DFT results

PET-OMat-S (machine-learned potential) run on TiTa₂NbO₈ (Immm, orthorhombic), +3% [100] uniaxial strain finished: energy difference ΔE with respect to the unstrained lattice = 5.365 meV/atom, longitudinal stress in uniaxial tension (+) or compression (−) = 4.903 GPa
GGA-PBEsol run on ordered TiTa₀.₅Nb₀.₅Al₆ (Pmmm, orthorhombic), +2% [100] uniaxial strain finished: mean atomic volume = 16 Å3/atom
WC run on Ba₂LaNbS₆ (C2/m, monoclinic), +1.6% biaxial (001) strain at constant perpendicular cell length finished: directionally averaged hole effective mass (harmonic mean) = 1.289 m_0
SevenNet-l3i5 (machine-learned potential) run on ScGa₂AlO₆ (R3, rhombohedral) finished: mean atomic volume = 10 Å3/atom
PET-OMAD-S (machine-learned potential) run on ordered GaP₀.₇₅As₀.₂₅ (Cm, monoclinic), +3% [010] uniaxial strain finished: mean atomic volume = 21 Å3/atom
rVV10 run on Sr₂TiSnO₆ (P4/mmm, tetragonal) finished: theoretical bandgap energy = 2.9 eV
GGA-PBE run on AgAlMn₂O₆ (P4/mmm, tetragonal) finished: theoretical bandgap energy = 0.0 eV
GGA-PBE run on GaSbTe₃ (Immm, orthorhombic) finished: heat of formation = -0.1 eV per atom
GGA-PBEsol run on AgLi₃H₈N₄ (I-4, tetragonal) finished: mean atomic volume = 8 Å3/atom
r²SCAN run on Sc2GeHfO7 (Cm), +2% biaxial strain in the (001) plane finished: cell parameter a = 6.734 angstrom, cell length b = 8.965 angstrom, length of lattice vector c = 5.154 angstrom, mass density = 4.955 g/cm³, average nearest-neighbor distance ⟨dNN⟩ = 1.884 angstrom, shortest Ge–neighbor distance in the first coordination shell = 1.733 angstrom
HSE06@PBE run on ordered In₀.₇₅Ga₀.₂₅Se, two-dimensional (2D) nanosheet finished: theoretical bandgap energy = 2.1 eV
r²SCAN run on Cd₃Hg₃S₅Se (P3m1, trigonal), -3% biaxial (0001) strain at constant perpendicular cell length finished: energy difference ΔE with respect to the unstrained lattice = 21.27 meV/atom, direction-averaged in-plane stress σip (positive for tension) = -4.372 GPa
GGA-PBE run on SnSi₅C₆ (P3m1, trigonal), -1.2% (0001) biaxial strain finished: mean atomic volume = 11 Å3/atom
MACE-MPA-0 (machine-learned potential) run on ZrPd₃Si₂Ge₂ (Pm, monoclinic) finished: heat of formation = -0.4 eV per atom
LDA run on Al₂AsBi (P3m1, trigonal), in the Al₂AsSb lattice finished: bulk elastic modulus = 68 GPa
GGA-PBE run on TaSbO₅ (I4mm, tetragonal) (remark: without LO-TO splitting) finished: ω_max(Γ) = 982 cm-1
MACE-MPA-0 (machine-learned potential) run on 2H-CuAlO₂ (P6₃/mmc, hexagonal) finished: shear modulus (VRH average) = 73.94 GPa, E_VRH = 193.4 GPa, C11 = 277.8 GPa, C12 = 86.47 GPa, C13 = 85.52 GPa, C33 = 484.5 GPa
r²SCAN run on MoFe₂Al (I4/mmm, tetragonal), +2.25% (001) biaxial strain finished: magnetization M = 0.0 μ_B/atom
PET-OMat-S (machine-learned potential) run on TiWRuPt (P4mm) finished: C44 = 84.86 GPa, Poisson's ratio (Voigt–Reuss–Hill average) = 0.369
MACE-MPA-0 (machine-learned potential) run on Ti₄CN₃ (Cmmm, orthorhombic), under uniaxial strain of +3.6% in the [001] direction, other dimensions fixed finished: energy difference ΔE with respect to the unstrained lattice = 19.14 meV/atom, longitudinal stress in uniaxial tension (+) or compression (−) = 16.93 GPa
PET-OMat-S (machine-learned potential) run on ordered NiGe₀.₂₅Si₀.₇₅ (R3, rhombohedral), +2.4% (0001) biaxial strain finished: mean atomic volume = 12 Å3/atom
LDA run on Ni₃CuBi₂ (P-6m2, hexagonal) finished: near-Fermi-level density of states (DOS, window half-width ≈ 0.2 eV) = 0.625 states/eV per atom
SCAN run on MgGeN₂ (P3m1, trigonal) finished: theoretical minimum vertical band gap = 0.346 eV [lab value: MgGeN2 (Pna21): band gap = 4.28 eV (film, optical transmittance)]
GGA-PBEsol run on Cs2LiSbI6 (Fm-3m), at 3 GPa finished: cell parameter a = 11.29 angstrom, mass density = 5.335 g/cm³, average nearest-neighbor distance ⟨dNN⟩ = 3.006 angstrom, shortest Cs–neighbor distance in the first coordination shell = 3.993 angstrom, maximum first-shell Cs–neighbour separation r_max = 3.993 angstrom, relative volume change = -12.22 %
GGA-PBEsol run on ZrTa2Nb2N5 (R-3m) finished: near-Fermi-level density of states (DOS, window half-width ≈ 0.2 eV) = 0.412 states/eV per atom
r²SCAN run on cubic PbTiO₃ finished: bulk elastic modulus = 193 GPa [lab value: PbTiO3 (tetragonal perovskite, P4mm): bulk modulus = 85.7 GPa (X-ray diffraction)]
EAM (force field) run on W₄Mo₃ (C2/m, monoclinic), -0.75% [001] uniaxial strain finished: mean atomic volume = 16 Å3/atom
r²SCAN run on Zr₂Mo₂C₃Si (P6₃mc, hexagonal), -0.75% [1-100] uniaxial strain finished: cell parameter a = 3.189 angstrom, length of lattice vector c = 23.20 angstrom, mass density = 7.091 g/cm³, average nearest-neighbor distance ⟨dNN⟩ = 2.254 angstrom, shortest Mo–neighbor distance in the first coordination shell = 2.151 angstrom, maximum first-shell Mo–neighbour separation r_max = 2.232 angstrom
GGA-PBE run on V₂Ni₂₁C₆ (Fm-3m, cubic) finished: heat of formation = 0.1 eV per atom
optB88-vdW run on HfTa₂C₃ (Immm, orthorhombic), +2.25% (001) biaxial strain finished: mean atomic volume = 12 Å3/atom
LDA run on ordered CuSn₀.₅Ge₀.₅O₃ (R3, rhombohedral) finished: magnetization M = 0.2 μ_B/atom
rigid-ion Morse (force field) run on SiO₂ (I4₁/amd, tetragonal) (remark: doubtful: it relaxed to a cell whose proportions differ from the given one's by over 8%) finished: mean atomic volume = 9 Å3/atom [lab value: SiO2 (P3121): volume = 12.58 Å³/atom (diffraction)]